LaAlB2O6 [R-3, No. 148] by r²SCAN (remark: doubtful) -> mean electron mass 3.67 m_e
SrPtI6 (strontium platinum iodide) [R-3m, No. 166] by r²SCAN+D3(BJ) (remark: doubtful) -> mean electron mass 0.16 m_e
ordered Al2Sn0.5Si0.5S [I-4, No. 82] by HSE06 -> mean electron mass 0.36 m_e
C23H12F3NO6S4 [P-1, No. 2] by OFR2 -> mean electron mass 5.07 m_e
potassium lanthanum sulfide [R-3m, No. 166] by PBEsol+D3 -> mean electron mass 0.65 m_e
gallium niobate [Pnc2, No. 30] by MS2 (remark: doubtful) -> mean electron mass 1.41 m_e
Pb3CdSSe3 [Imm2], +1% uniaxial strain along [100] by r²SCAN -> mean electron mass 0.42 m_e
PbZrO3 [Amm2] by PBEsol+U -> mean electron mass 0.35 m_e
C5Cl3MnO5Sn [P21/c, No. 14], -1% biaxial strain in the (001) plane by HSE06 -> mean electron mass 1.71 m_e
Zn6S2Te3Se [P1, No. 1], at 4 GPa by r²SCAN -> mean electron mass 0.15 m_e
LaYAl2O6 (lanthanum yttrium aluminum oxide) [Pmma, No. 51], Pmma order with 67% unlike pairs by TPSS -> mean electron mass 0.69 m_e
Ba2AuO2Br [R-3m, No. 166] by BEEF-vdW -> mean electron mass 0.75 m_e
Ag2SnWO6 (silver tin tungsten oxide) [R3, No. 146] by PBEsol -> mean electron mass 0.48 m_e
ordered Sc0.5Ga0.5N [Cm, No. 8], on the lattice of ScAlN2 by r²SCAN (remark: doubtful) -> mean electron mass 0.31 m_e
ordered W0.5Mo0.5Se0.5Te1.5 [P-6m2, No. 187] by rev-vdW-DF2 -> mean electron mass 0.46 m_e
InCuS2 (indium copper sulfide) [R-3m, No. 166] by mBEEF -> mean electron mass 0.24 m_e; vs experiment: InCuS2 (I-42d): electron mass = 0.16 m_e
perovskite rubidium calcium hydride, +0.8% biaxial strain in the (001) plane by r²SCAN (remark: doubtful) -> mean electron mass 0.51 m_e
carbon ditelluride [Pa-3, No. 205] by MS2 (remark: doubtful: the result may have an error that comes from the set-up or the analysis) -> mean electron mass 1.99 m_e
Al2Se3S2 [Cm, No. 8], +2% uniaxial strain along [010], other dimensions held by r²SCAN+D3(BJ) -> mean electron mass 0.66 m_e
As2S2Se [R3m, No. 160], +1% biaxial strain in the (0001) plane by LAK -> mean electron mass 0.19 m_e
ordered In0.75Al0.25P0.75As0.25 [P3m1, No. 156] by HSE06 -> mean electron mass 0.10 m_e
ZnAg2SnS4 [I222] by r²SCAN -> mean electron mass 0.42 m_e
zinc-blende gallium(III) nitride [F-43m, No. 216], +1.6% uniaxial strain along [110], other dimensions held by PBEsol -> mean electron mass 0.15 m_e; vs experiment: unstrained GaN (zincblende, F-43m): electron mass = 0.15 m_e (band edge)
Al3Ga3S6TeSe2 [Cm], +2% biaxial strain in the (001) plane by r²SCAN+rVV10 -> mean electron mass 0.29 m_e